| Crystal | Symmetry | System | measured | Method | Remark | Result |
|---|---|---|---|---|---|---|
| RhPt3In | - | thin (001)-oriented layer, about 8 Å thick ({110} on the underlying tetragonal axes) | - | PBEsol | - | workfunction 5.15 eV |
| β-B2O3 | Cmc21 | H substitutional on O (3-fold site), 1 in 18 | undoped B2O3 (α, hexagonal, P3121): band gap 9.0 eV | r2SCAN | - | calculated widest DOS gap near the Fermi level EF 3.709 eV; calculated HOMO-LUMO energy gap ΔEHL 1.751 eV |
| Ir7Pt | Fm-3m | neutral Pt-on-Ir antisite defect (next to 10 Ir and 2 Pt), 32-atom cell | - | LDA | - | DOS within ~0.4 eV of EF 1.098 states/eV per atom |
| Ge3Si2 | I-4m2 | neutral Ge-on-Si antisite (site 1 of 2), 30-atom cell, Si-rich | - | LDA | doubtful: it includes the strain energy of another functional's geometry | energy of formation -0.12 eV |
| In4GaAl3P8 | Cm | neutral P-on-In antisite (site 2 of 3), 32-atom cell | - | HSE06 | - | calculated widest DOS gap near the Fermi level EF 0.756 eV; calculated HOMO-LUMO energy gap ΔEHL 0.628 eV |
| Sr2SbBr | R-3m | Se substitutional on Sb, 1 in 7 | - | PET-OMat-S (machine-learned potential) | - | substitution energy E_sub -1.48 eV |
| AgBSe2 | - | Ga substituting for B in a sheet, 1 in 8 | - | r2SCAN | - | substitution energy E_sub -0.93 eV |
| K4PbF6 | R-3c | neutral interstitial Cu, 44-atom cell | - | HSE06 | - | calculated widest DOS gap near the Fermi level EF 1.805 eV; calculated HOMO-LUMO energy gap ΔEHL 1.688 eV; M_tot per cell 1 μB; largest on-site spin moment 0.259 μB |
| LaZnPO | P4/nmm | - | - | MACE-MPA-0 (machine-learned potential) | - | atomic volume 18.2 Å^3/atom |
| CsGaCl3 | P-1 | - | - | r2SCAN-L | doubtful | hole effective mass (harmonic mean over directions) 2.090 m0 |
| LaNiAgSi2 | P4/nmm | - | - | HSE06 | doubtful: it includes the strain energy of another functional's geometry | heat of formation -0.67 eV atom⁻¹ |
| TaMoS2Se2 | P3m1 | neutral Mo-on-Se antisite defect (site 1 of 4), 36-atom cell | - | optB88-vdW | - | DOS within ~0.4 eV of EF 0.466 states/eV per atom |
| Ca2BN2Cl | Pnma | - | volume 16.94 Å³/atom (diffraction) | PBEsol | - | atomic volume 16.6 Å^3/atom |
| V4Fe5Al(110) surface | P4/mmm | 8.0 Å film | - | r2SCAN | doubtful | E_surf 2.36 J m⁻² |
| pyrite-type GeN2 | - | - | - | CAM-B3LYP | - | calculated widest DOS gap near the Fermi level EF 6.935 eV; calculated HOMO-LUMO energy gap ΔEHL 6.935 eV |
| cubic Laves phase YCo2 | - | - | - | r2SCAN | - | DOS within ~0.4 eV of EF 0.845 states/eV per atom; DOS spin polarization near EF -58.49 %; largest on-site spin moment 1.413 μB |
| FeGe2 | - | (100) film, about 9 Å thick | - | PBEsol | - | workfunction 4.77 eV |
| SrCaIr2Si2 | P4mm | neutral Ca-on-Sr antisite defect, 24-atom cell | - | PBEsol | - | DOS within ~0.4 eV of EF 0.482 states/eV per atom |
| ScPdSn | P-62c | neutral Sc-on-Pd antisite (10-fold site), 36-atom cell, from the pure elements | - | rMS-RPBEl | doubtful: it includes the strain energy of another functional's geometry | energy of formation 3.14 eV |
| Ga4Al4N7As | Cm | - | - | HSE06 | - | DOS within ~0.4 eV of EF 0.020 states/eV per atom |
| Pb2OF2(100) surface | P42/nmc | 16.3 Å film | - | LDA | - | ionization energy 6.78 eV |
| Sr2SnPbH12 | R-3 | - | - | SevenNet-l3i5 (machine-learned potential) | - | highest Γ-point phonon frequency of the simulation cell 1772 1/cm |
| YbIn3 | - | (111) film, about 8 Å thick, with Ga for the outermost In | - | HSE06 | - | workfunction 3.27 eV |
| Ga4Al4PAs7 | R3 | In substitutional on Al (site 2 of 2), 1 in 8 | - | r2SCAN+D3(BJ) | - | calculated widest DOS gap near the Fermi level EF 0.318 eV; calculated HOMO-LUMO energy gap ΔEHL 0.318 eV |